Computed values

formula, space group, observed, method, remark, net moment [μB per atom]
LuSnSbO₆, P312, -, r2SCAN, -, 0.0
Ca8Pt7CF48, R-3, -, r2SCAN0, -, 0.0
MnFeB₂, Amm2, "MnFeB2 (alloy, Pnma): saturation moment per atom 0.6816 μB (magnetometry)", r2SCAN, -, 1.1
calcite-type titanium(III) borate, R-3c, -, r2SCAN+rVV10, -, 0.2
Bi₂GeTe₄, R-3m, -, r2SCAN+D4, -, 0.0
La₁₂Bi₃SbO₂₈, C2/m, -, r2SCANh, -, 0.0
Mg7PdMo16O32, I-42m, -, r2SCAN+U, -, 0.0
Pb₁₅HfZr₁₆O₄₈, Cm, -, r2SCAN, -, 0.0
calcite-type manganese(II) carbonate, -, -, HSE06, -, 0.0
Ti3Sb4O12, Ccc2, -, HSE06, -, 0.0
Ga₂AlTe₃, C2/m, -, vdW-DF3-opt2, -, 0.0
LaCuW₂O₈, P-1, -, HSE06, -, 0.0
Hg₄In₅Se, R-3m, -, r2SCAN+rVV10, -, 0.0
V₁₆CSe₁₅, Fmm2, -, r2SCAN, -, 0.0
Mn₂Pd₄InSn, R-3m, -, r2SCAN, -, 1.1
Sc₄As₂O, I4/mmm, -, r2SCAN, -, 0.0
CaYZn₁₀, Pmmm, -, r2SCAN, -, 0.0
Th₃AsN₃, R-3, -, r2SCAN, -, 0.0
MgCd3Se4, P-43m, -, r2SCAN+rVV10, -, 0.0
monoclinic zinc molybdenum oxide, -, -, r2SCAN+U, -, 0.0
CdSnS, P2₁/m, -, r2SCAN+rVV10, -, 0.0
MnP₄O₁₁, P2₁/c, -, r2SCAN+U, the magnetic order is undecided, 0.0
Sr15Ni16CrO48, P1, -, r2SCAN+U, the magnetic order is undecided, 0.1
Cd₁₆Zn₈TeSe₁₆S₇, Pm, -, HSEsol, -, 0.0